| formula | space group | system | theory | remark | result | measured |
|---|---|---|---|---|---|---|
| Sn5S2Se4Te4 | P3m1 | - | HSE06+D3(BJ) | - | computed VBM–CBM gap 0.00 eV | - |
| La₂SbSe | Fd-3m | - | AM05 | doubtful: it includes the strain energy of another functional's geometry | ΔE_f -1.64 eV atom⁻¹ | - |
| C24H16F4I2N2 | P-1 | +2.4% uniaxial strain along [010], other dimensions held | HSE06+D3(BJ) | - | computed direct gap E_g,dir 4.296 eV; orientationally averaged effective hole mass (harmonic average) 3.273 mₑ | - |
| IrNiPd4 | Amm2 | - | PBEsol | - | atomic volume 13.9 Å³/atom | - |
| SrCu₄Sn₂ | I4/mcm | (001)-plane biaxial strain: +2.4% | HSE06 | - | atomic volume 19.7 Å³/atom | - |
| Hf₂OsIn | P4/mmm | - | SG4 | - | min. optical phonon freq. at Γ (imag. as negative) 69.89 cm-1 | - |
| Rb₂TeO₄ | I4/mmm | - | SevenNet-0 (machine-learned potential) | - | atomic volume 17.2 Å³/atom | - |
| CrPt₆Cu | Fm-3m | - | PET-OMat-S (machine-learned potential) | - | ΔE_f -0.18 eV atom⁻¹ | - |
| Mn₅V₃ | Cmmm | - | PBEsol | - | near-E_F spin polarization 58.49 %; largest local spin magnetic moment μ_spin 1.732 μB | - |
| Co₂O₃ | Ia-3 | at the lattice parameters of Mn₂O₃ | LDA | - | electronic DOS in a window of about ±0.4 eV centered on the Fermi energy 0.961 states/eV per atom; near-E_F spin polarization -40.88 %; largest local spin magnetic moment μ_spin 1.447 μB | - |
| La₄SnSbTe₂ | P2/m | - | HSE06 | - | computed VBM–CBM gap 0.00 eV | - |
| WGeO₄ | Pnna | under biaxial strain of +2% in the (001) plane, other dimensions fixed | r2SCAN | - | average nearest-neighbor distance ⟨d_NN⟩ 1.867 angstrom; d_min(W–first shell) 1.803 angstrom; distance from tungsten to the furthest atom in its first coordination sphere 2.119 angstrom | - |
| C₇H₈N₄S | P2₁ | under 1 GPa pressure | HSE06+D3 | - | computed VBM–CBM gap 3.50 eV | - |
| CuPbMg₂O₄ | Pmm2 | at the lattice parameters of CdPbMg₂O₄ | r2SCAN+rVV10 | - | largest local spin magnetic moment μ_spin 0.620 μB | - |
| CO₂ | P4₂/mnm | under 1 GPa pressure | SevenNet-l3i5+D3(BJ) (machine-learned potential) | - | atomic volume 13.1 Å³/atom | CO2 (Pa-3) at ambient pressure: volume = 14.82 Å³/atom (150 K, diffraction) |
| Pb₂Cd₂SSe₃ | Cm | under 4.5 GPa pressure | PBEsol | doubtful: the gap is so narrow that the bands may be inverted | conduction-band effective mass 0.20 mₑ | - |
| FeRu3 | Pmm2 | - | PBEsol | - | bulk modulus 338 GPa | - |
| Ni2Si | Fm-3m | - | PET-OMat-S (machine-learned potential) | - | min. optical phonon freq. at Γ (imag. as negative) 243.4 cm-1 | - |
| Mg₂MoO₅ | Cmcm | - | RS-DDH | - | computed direct gap E_g,dir 3.909 eV; median photon energy of the optical transitions 7.282 eV | - |
| Cd5Se4Te | R3m | - | PBEsol+D3 | doubtful: the gap is so narrow that the bands may be crossed or inverted | computed VBM–CBM gap 0.02 eV | CdSe0.8Te0.2 (alloy, P63mc): band gap = 1.56 eV (film, optical absorption) |
| CdZn₅S₅Se | P3m1 | - | HSE06 | - | ΔE_f -0.88 eV atom⁻¹ | - |
| FeCoAl₄O₈ | F-43m | - | MACE-MPA-0 (machine-learned potential) | not the ground state | polycrystalline longitudinal elastic wave velocity v_l 8.356 km s⁻¹; polycrystalline shear wave velocity 4.329 km s⁻¹; Debye temperature Θ_D from the average sound velocity 671.4 K | - |
| Sc₂Pd₄ZnIn | R-3m | (11-20)-plane biaxial strain: +1.5% | r2SCAN | - | electronic DOS in a window of about ±0.2 eV centered on the Fermi energy 0.512 states/eV per atom; energy relative to the unstrained structure 4.347 meV/atom; average of the two in-plane principal stresses (tension taken as positive) 2.701 GPa | - |
| La₂Mo₂C₃ | C2/m | (100)-plane biaxial strain: +1.5% | r2SCAN | - | distance from lanthanum to the furthest atom in its first coordination sphere 2.791 angstrom; ε_zz (z normal to the (100) plane) -1.329 % | - |
| baddeleyite TiO₂ | - | - | HSE06 | - | computed VBM–CBM gap 3.88 eV | TiO2 (phase not stated): band gap = 3.2 eV |
| Xe | P6₃/mmc | (0001)-plane biaxial strain: -3.6% | HISS | - | computed VBM–CBM gap 7.82 eV | unstrained Xe (fcc, Fm-3m): band gap = 9.3 eV |
| Mo₃IrPtAl₃ | P3 | P3 ordering, 58% unlike pairs | r2SCAN | - | electronic DOS in a window of about ±0.4 eV centered on the Fermi energy 0.726 states/eV per atom; relative energy vs. R3 ordering -6.792 meV/atom | - |
| SiBi₄Te₇ | P-3m1 | under biaxial strain of +1.5% in the (0001) plane, other dimensions fixed | HSE06 | - | computed direct gap E_g,dir 0.930 eV | - |
| Sr2ZnPBi | P21/m | - | r2SCAN | - | conduction-band effective mass 0.53 mₑ | - |
| Au₂CuBi | Fm-3m | - | WC | - | electronic DOS in a window of about ±0.2 eV centered on the Fermi energy 0.490 states/eV per atom; average Fermi velocity 8.093 10⁵ m/s | - |
| delafossite ScCuO2 | R-3m | +4.5% biaxial strain in the (0001) plane, other dimensions held | HSE06 | - | average nearest-neighbor distance ⟨d_NN⟩ 1.942 angstrom; d_min(Sc–first shell) 2.185 angstrom; distance from scandium to the furthest atom in its first coordination sphere 2.185 angstrom | - |
| SbSe2 | C2/m | -1% biaxial strain in the (001) plane | PET-OMAD-S+D3(BJ) (machine-learned potential) | - | atomic volume 24.0 Å³/atom | - |